Q: What does DFT-r2SCAN give for LiF in R3m?
A: The electronic permittivity is 1.83, the lowest optical vibration at Γ is 83 cm⁻¹, the highest vibration at Γ, with the longitudinal shift is 688 cm⁻¹ and the mean frequency of the polar vibrations is 450 cm⁻¹.
In the lab, LiF (rocksalt, Fm-3m) shows an electronic permittivity of 1.92 (long-wavelength electronic).

Task: estimate the DFT-r2SCAN result for SnTiO₄ in P2/c, no. 13.
Answer: volume 11.0 Å³/atom

Task: estimate the r2SCAN+D4 result for BiBr₃ (bismuth bromide) in Cmcm, no. 63.
Answer: volume 30.1 Å³/atom
As measured, BiBr3 (C2/m) has a volume of 36.37 Å³/atom (diffraction).

Q: What does DFT-r2SCAN give for Sn₂LiNaCl₆ in R3, no. 146?
A: The energy of formation is -1.51 eV/atom.

Task: estimate the r2SCAN+rVV10 result for AgTlSe in Pnma, no. 62.
Answer: hole mass in the heaviest direction 0.84 mₑ, holes' distance to the next band at their edge 0.28 eV, electrons' least distance to the next band, among the states near their edge 0.00 eV, holes' least distance to the next band, among the states near their edge 0.00 eV and mean mass of the heavier carrier 0.62 mₑ

Q: What does r2SCAN, of the electrons alone, at long wavelengths give for Y₂Po₃O₉ in C2, no. 5?
A: The refractive index is 2.300 and the birefringence is 0.093.

Task: estimate the HSE06+D3 result for KLi₂CO₃F in P6₃22, no. 182.
Answer: calculated band gap 6.48 eV

Task: estimate the DFT-r2SCAN result for InPdLa in P-62m, no. 189.
Answer: net moment 0.00 μB/atom

Task: estimate the DFT-r2SCAN result for SrSb2SeF in P21/m.
Answer: share of sunlight that a flat surface absorbs 45 %, plasmonic quality −ε1/ε2 at 633 nm 0.08, reflectance at 633 nm 55 % and transmittance of daylight through a film 10 nm thick 33 %

Task: estimate the HSE06+D3 result for MoWTe₄ in P-6m2, no. 187.
Answer: calculated least direct gap 1.59 eV, density 8.57 g/cm³ and energy above competing phases 81 meV/atom

Task: estimate the r2SCAN+rVV10 result for K₂Ge₃O₇ in C2/c, no. 15.
Answer: density 3.66 g/cm³, energy above competing phases 41 meV/atom and cohesive energy 4.77 eV/atom

Q: What does DFT-HSE06 give for monoclinic AlGaO₃?
A: The calculated band gap is 5.15 eV.
Experimentally, AlGaO3 (alloy, R-3c) has a band gap of 6.45 eV (film, XPS energy-loss onset).